Simulation summary

According to DFT-r2SCAN, tetragonal Au1 Ge2 Pd1 Y1 in I$\bar{4}$m2 has a volume of 18.9 Å³/atom.
At the DFT-r2SCAN level, monoclinic S3 Sn1 Tl2 in C2/m shows a net magnetic moment of 0.00 μB/atom.
According to DFT-HSE06, rhombohedral Ba1 Cd1 O8 S2 in R$\bar{3}$m has a net magnetic moment of 0.00 μB/atom.
According to DFT-r2SCAN, orthorhombic B$_{6}$S has a density of 2.55 g/cm³, an energy above competing phases of -113 meV/atom and a cohesive energy of 6.01 eV/atom.
At the DFT-r2SCAN level, TaRuIrSi in C2/m shows a net magnetic moment of 0.00 μB/atom.
At the DFT-PBE level, triclinic Ag1 F4 Mn1 in P$\bar{1}$ shows a largest atomic moment of 3.18 μB, a magnetisation of 0.49 T and a lead of parallel spins over the best other order of 8 meV per magnetic atom.
According to r²SCAN+rVV10, Pd2BrCl3 in P-1 has a strongest infrared line of 319 cm⁻¹, a strength of the strongest infrared line of 163 km/mol per formula unit, a strength per volume of all the infrared lines of 2.73 km/mol per Å³ and a highest vibration at Γ, without the longitudinal shift of 322 cm⁻¹.
At the DFT-r2SCAN level, triclinic Li2 O5 Si1 Ti1 in P1 shows a formation energy of -2.90 eV/atom.
According to DD-r²SCANH with spin-orbit coupling, K3YV2O8 in P-3m1 has a computed band gap of 6.67 eV.
According to r²SCAN+rVV10, CuZn2GaSe4 in P-42c has a net magnetic moment of 0.00 μB/atom.
At the DD-r²SCANH with spin-orbit coupling level, orthorhombic K2 O2 Pd1 in Immm shows a computed band gap of 4.33 eV.
At the r²SCAN+U level, tetragonal Cs3 Fe4 O8 in P$\bar{4}$ shows a largest atomic moment of 3.65 μB, a magnetisation of 0.04 T and a lead of parallel spins over the best other order of -226 meV per magnetic atom.
According to r²SCAN+rVV10, cubic Br6 Cs2 Re1 in Fm$\bar{3}$m has a net magnetic moment of 0.00 μB/atom.
At the DFT-PBE level, hexagonal Au2 Y1 in P6/mmm shows a formation energy of -0.78 eV/atom. When Au2 Y1 (I4/mmm) is measured, the formation enthalpy is -253.8 kJ/mol, or -0.8768 eV/atom (high-temperature direct synthesis calorimetry).
At the r²SCAN+rVV10 level, tetragonal Mg1 Se4 Sn1 Tl2 in P4$_{2}$/mcm shows a density of 6.38 g/cm³ and a cohesive energy of 3.29 eV/atom.
At the GW (G0W0@r²SCAN) level, half-Heusler LiMgBi (start: r²SCAN) shows a computed band gap of 1.52 eV. In the lab, LiMgBi (F-43m) shows a band gap of 0.4 eV (antifluorite type).
At the DFT-r2SCAN level, Na3NpO4 in Fmmm shows a density of 5.82 g/cm³, an energy above competing phases of -26 meV/atom and a cohesive energy of 4.91 eV/atom.
At the DFT-HSE06 level, monoclinic Al1 H4 Na1 in P2$_{1}$/c shows a computed least direct gap of 5.13 eV, a density of 1.48 g/cm³ and an energy above competing phases of 25 meV/atom. As measured, Al1 H4 Na1 (phase not stated) has a density of 1.28 g/cm³ (experimental density, tetragonal).
According to DFT-r2SCAN, tetragonal Al1 Ba1 La1 O4 in I4mm has a volume of 13.6 Å³/atom.
According to DFT-r2SCAN, TaRe2B6 in R-3m (no spin) has a volume of 9.3 Å³/atom.
According to DFT-r2SCAN, Cs2LiVS4 in Fddd has a volume of 30.8 Å³/atom. Experiment gives Cs2LiVS4 (Fddd) a volume of 29.98 Å³/atom (diffraction).
At the DFT-r2SCAN level, CsMo2Cl7 in P21/m shows a density of 3.44 g/cm³ and a cohesive energy of 3.57 eV/atom.
According to DFT-HSE06, monoclinic Lu2 Na1 Nb1 O6 in Pc has a formation energy of -3.10 eV/atom.
According to PBE+U, cubic F6 K1 Ni2 in Fm$\bar{3}$m has a density of 3.60 g/cm³ and a states at Fermi level of 0.17 per eV per atom.
At the DFT-r2SCAN level, AuBe5-type ZrNi$_{5}$ in F$\bar{4}$3m shows a volume of 12.2 Å³/atom.
At the DFT-HSE06 level, Rb2PtH2 in I4/mmm shows a computed least direct gap of 2.15 eV.
At the r²SCAN+rVV10 level, MgH2F4 in C2/m shows a volume of 9.4 Å³/atom.
According to DFT-r2SCAN, CsNaF2 in Pna21 has a volume of 23.1 Å³/atom.
According to DFT-r2SCAN, monoclinic Gd2 P4 Y3 in C2/m has a volume of 25.2 Å³/atom.
At the HSEsol level, BaCdS2 in P3121 shows a computed band gap of 3.14 eV.
At the r²SCAN+rVV10 level, orthorhombic Br3 Ge1 Na1 in Cmcm shows a computed least direct gap of 2.56 eV.
At the DFT-r2SCAN level, the (10$\bar{1}$3) facet of hexagonal Ag1 Sc1 Sn1 in P6$_{3}$mc shows a surface energy of 1.20 J/m2.